First-principles data

[GAM] ordered PbGe0.75Sn0.25 (space group Amm2), at 1 GPa: V/N = 36.8 Å³ per atom
[r²SCAN+D3(BJ)-ATM] C18H10Cl2 (space group P-1), at 1 GPa: V/N = 9.7 Å³ per atom; vs expt.: C18H10Cl2 (P-1) at ambient pressure: volume 10.80 Å³/atom (293 K, diffraction)
[r2SCAN meta-GGA] ordered In0.75Ga0.25N (space group R-3m), at 5 GPa: V/N = 11.6 Å³ per atom
[PET-MAD-S 1.6 (machine-learned potential)] BaSb3 (space group P21/c), -1.2% biaxial strain in the (001) plane: V/N = 36.5 Å³ per atom
[HSE06 hybrid DFT] ordered Zn0.875Hg0.125Se0.875Te0.125 (space group P3m1), -2% uniaxial strain along [0001]: V/N = 24.4 Å³ per atom
[r2SCAN meta-GGA] ordered In0.5Al0.5P0.5Sb0.5 (space group P2_1/m), -2% biaxial strain in the (001) plane: V/N = 22.4 Å³ per atom
[r2SCAN meta-GGA] Ag3Au8 (space group C2/m), -1.5% biaxial strain in the (001) plane: V/N = 17.3 Å³ per atom
[DFT (PBEsol)] CuMnO2 (space group P-1), -0.5% uniaxial strain along [100]: V/N = 11.1 Å³ per atom; vs expt.: unstrained CuMnO2 (C2/m): volume 11.38 Å³/atom (diffraction)
[DFT (PBEsol)] Cs5CuO2Te (space group P4/mmm): V/N = 36.5 Å³ per atom
[PET-OMat-S (machine-learned potential)] AuGeYZn2 (space group I4mm): V/N = 19.2 Å³ per atom
[DFT (PBEsol)] Sc4IrCu2Zn (space group R-3m): V/N = 16.8 Å³ per atom
[HSE06+D3] C6H12Se2 (space group P-1): V/N = 10.8 Å³ per atom
[HSE06 hybrid DFT] Ag5MgSr (space group I-4m2), -1% biaxial strain in the (001) plane: V/N = 21.1 Å³ per atom
[HSE06 hybrid DFT] Mn6STe5 (space group R3), +0.8% uniaxial strain along [11-20]: V/N = 23.9 Å³ per atom
[r2SCAN meta-GGA] Ir2Nb5Ti (space group P-4m2): V/N = 16.8 Å³ per atom
[r²SCAN+rVV10] PbHgSe2 (space group Amm2): V/N = 26.3 Å³ per atom
[r²SCAN+D3(BJ)] SnTe8TiZr2 (space group C2/m), +1.5% biaxial strain in the (001) plane: V/N = 31.9 Å³ per atom
[DFT (PBEsol)] V3PdCu (space group I4mm), -1.5% biaxial strain in the (001) plane: V/N = 12.8 Å³ per atom
[DFT (PBEsol)] Ce2Mn4Sn4Y (space group Immm): V/N = 20.9 Å³ per atom
[r²SCAN+D3(BJ)] C5FeO5 (space group C2/c), -1% biaxial strain in the (001) plane: V/N = 14.9 Å³ per atom; vs expt.: unstrained C5FeO5 (C2/c): volume 16.01 Å³/atom (diffraction)
[DFT (PBEsol)] CdZn4O5 (space group Immm): V/N = 10.4 Å³ per atom
[MACE-MPA-0 (machine-learned potential)] Al6C3N2 (space group R-3m), -0.5% uniaxial strain along [1-100]: V/N = 11.5 Å³ per atom; vs expt.: unstrained Al6C3N2 (R-3m): volume 11.08 Å³/atom (diffraction)
[optPBE-vdW] C22F14 (space group C2/m), at 4 GPa: V/N = 10.7 Å³ per atom; vs expt.: C22F14 (C2/m) at ambient pressure: volume 12.50 Å³/atom (diffraction)
[LAK] YSc2Al2N5 (space group R3m): V/N = 11.0 Å³ per atom
[PET-OMAD-S (machine-learned potential)] Pd6SbTe2 (space group I4mm), -0.5% biaxial strain in the (001) plane: V/N = 18.6 Å³ per atom
[PET-OMat-S (machine-learned potential)] AgAlBa2 (space group R3m): V/N = 42.9 Å³ per atom
[HSE06 hybrid DFT] K3AlF6 (space group Fm-3m), -2% biaxial strain in the (001) plane: V/N = 15.5 Å³ per atom
[r2SCAN meta-GGA] NbO2 (space group Pbca): V/N = 10.8 Å³ per atom; vs expt.: NbO2 (I41/a): volume 11.69 Å³/atom (diffraction)
[DFT (PBEsol)] NiPtTi6 (space group Pm-3): V/N = 15.0 Å³ per atom
[r²SCAN+D3(BJ)] C16H4Cl4N4 (space group P-1), +1% biaxial strain in the (001) plane: V/N = 12.6 Å³ per atom; vs expt.: unstrained C16H4Cl4N4 (P-1): volume 12.89 Å³/atom (296 K, diffraction)
[DFT-LDA] GeO3Zr (space group R3m): V/N = 13.6 Å³ per atom
[DFT (PBEsol)] ordered Ga0.5Al0.5P0.75Sb0.25 (space group Cm): V/N = 22.2 Å³ per atom